Calculations on calcium tetraborate (CaB4O7) (space group P2_1/c) with optB88-vdW yield a theoretical band gap of 5.8 eV.
In the lab, CsNbB2O6 (Pmn21) shows a volume of 14.58 Å³/atom (diffraction). Calculations on CsNbB2O6 (space group Pmn2_1) with HSE06+D3 yield a volume of 14 Å³ per atom.
In the lab, CeIn3 (Pm-3m) shows an ordered moment of 0.5 μB (for Ce). Calculations on CeIn3 (space group Pm-3m) with r2SCAN+D3 yield a spin moment of Ce of 0.94 μB.
In the lab, CsCdInTe3 (C2/c) shows a volume of 39.58 Å³/atom (293 K, diffraction). Calculations on CsCdInTe3 (space group C2/c) with r²SCAN yield a volume of 41 Å³ per atom.
Calculations on YbTe (space group Fm-3m) with GGA-PBEsol yield a formation energy of -1.6 eV per atom.
In the lab, AlP (F-43m) shows a zone-centre LO phonon of 62.1 meV (zincblende). Calculations on B3 aluminum monophosphide with r²SCAN yield a highest phonon at Γ with LO-TO splitting of 500 cm⁻¹ and a LO phonon at Γ of 500 cm⁻¹.
Measurements on Fe3Al2Si4 (Cmcm) find a volume of 12.81 Å³/atom (293 K, diffraction). Calculations on Fe3Al2Si4 (space group Cmcm) with r2SCAN+rVV10 yield a volume of 12 Å³ per atom.
Calculations on Ti2AlC MAX phase with MS2 (remark: the same as without the splitting, since it is a metal in MS2) yield a highest phonon at Γ with LO-TO splitting of 660 cm⁻¹.
Experiment gives GdScO3 (Pnma) a volume of 12.47 Å³/atom (diffraction). With revPBE+D3, we obtain for gadolinium scandium oxide (GdScO3) (space group Pnma) a volume of 12 Å³ per atom.
Experimentally, NaAsSe2 (Pbca) has a volume of 26.13 Å³/atom (diffraction). Calculations on delta-NaAsSe2 with GGA-PBE yield a volume of 28 Å³ per atom.
Measurements on Ti3Au (Pm-3n) find a = 5.095 Å (A15). Calculations on β-Ti3Au with MS2 yield a lattice constant a of 5.068 Å.
When PbTaSe2 (P-6m2) is measured, the volume is 23.96 Å³/atom (diffraction). Calculations on PbTaSe2 (space group P-6m2) with rVV10 yield a volume of 25 Å³ per atom.
Calculations on Al2W3O12 (space group Pbcn) with revPBE yield a highest phonon at Γ with LO-TO splitting of 1008 cm⁻¹.
In the lab, EuTiO3 (Pm-3m) shows a bulk modulus of 180.9 GPa (cubic perovskite, powder, 300 K, high-pressure x-ray diffraction). With r²SCAN, we obtain for cubic perovskite europium(II) titanate a bulk modulus of 195 GPa.
Measurements on Te (P3121) find a band gap of 0.33 eV (single crystal, 10 K, absorption edge fitted with exciton theory). Calculations on tellurium-I with HSEsol yield a theoretical least direct gap of 0.67 eV.
In the lab, CsCl (Pm-3m) shows a zone-centre LO phonon of 165 cm⁻¹ (CsCl type, infrared reflectivity oscillator fit). With BLYP, we obtain for α-caesium chloride (space group Pm-3m) a highest phonon at Γ with LO-TO splitting of 134 cm⁻¹ and a LO phonon at Γ of 134 cm⁻¹.
Calculations on Ga2SnGeS6 (space group Fdd2) (on the r2SCAN+rVV10 structure) with DD-r2SCANH with spin-orbit coupling yield a theoretical band gap of 2.5 eV.
As measured, ZrB12 (Fm-3m) has a C11 of 443 GPa (low-temperature measurement) and a C12 of 129 GPa (low-temperature measurement). Calculations on zirconium dodecaboride (ZrB12) (space group Fm-3m) with rVV10 yield an isotropic shear modulus of 206 GPa, an isotropic Young's modulus of 476 GPa, an isotropic Poisson's ratio of 0.156, an elastic constant C11 of 432 GPa, an elastic constant C12 of 130 GPa and an elastic constant C13 of 130 GPa.
Measurements on NH6AsO4 (I-42d) find a formation enthalpy of -1052 kJ/mol (298 K). With revPBE+D3, we obtain for tetragonal ADA (monoammonium arsenate) a formation energy of -0.8 eV per atom.
With vdW-DF-cx, we obtain for ilmenite-type cobalt titanium trioxide (remark: in its own antiferromagnetic order) a magnetic moment of 0.0 μB per atom.
Experiment gives KTaO3 (Pm-3m) a bulk modulus of 235 GPa (cubic perovskite, adiabatic). With BLYP, we obtain for potassium metatantalate (KTaO3) (space group Pm-3m) a bulk modulus of 178 GPa.
Experimentally, Li2WO4 (R-3) has a volume of 13.61 Å³/atom (diffraction). With SCAN, we obtain for dilithium tungstate-I a volume of 13 Å³ per atom.
With HSEsol, we obtain for yttrium vanadate (YVO4) (space group I4_1/amd) (remark: the highest of several in any direction) a LO phonon at Γ of 1007 cm⁻¹.
When Al (Fm-3m) is measured, a = 4.049 Å (298 K). Calculations on fcc aluminium with MS2 yield a lattice constant a of 4.014 Å.